DFT results

When Au$_{2}$MgSiS$_{4}$ (#121) (at 4 GPa) is calculated with DFT (r2SCAN), the a is 5.444 Å, the lattice parameter c is 10.94 Å, the calculated density is 5.885 g/cm³, the average nearest-neighbour interatomic distance is 2.244 Å and the average distance from the Mg site to its 4 nearest neighbors is 2.436 Å. When a sheet of GeSb2Se2Te2 is calculated with rev-vdW-DF2 (remark: doubtful), the E$_{vac}$ − E$_{VBM}$ is 4.80 eV. We ran PET-MAD-S 1.6 (machine-learned potential) on ordered Si$_{0.5}$Ge$_{0.5}$ (#156) and found that its C$_{44}$ is 41.43 GPa. We ran DFT (r2SCAN) on β-quartz SiO$_{2}$ (-2% biaxial strain in the (11-20) plane) and found that its calculated E$_{g}$^dir is 6.573 eV. When unstrained SiO2 (P42/mnm) is measured, the optical gap is 8.75 eV (single crystal, 290 K, optical absorption threshold). We ran DFT-PBE on Nb3VSe4Te4 (P3m1) (+2% biaxial strain in the (10-10) plane) and found that its calculated bandgap energy is 0.00 eV. We ran PET-OMat-S (machine-learned potential) on CoNi$_{2}$RhAl$_{4}$ (#42) and found that its formation energy per atom is -0.72 eV/atom. We ran DFT-PBE on NbW4C5 (P-6m2) (remark: doubtful: it includes the strain energy of another functional's geometry) and found that its formation energy per atom is -0.22 eV/atom. When ordered AlP$_{0.5}$As$_{0.5}$ (#160) is calculated with DFT (LDA), the calculated E$_{g}$^dir is 2.013 eV.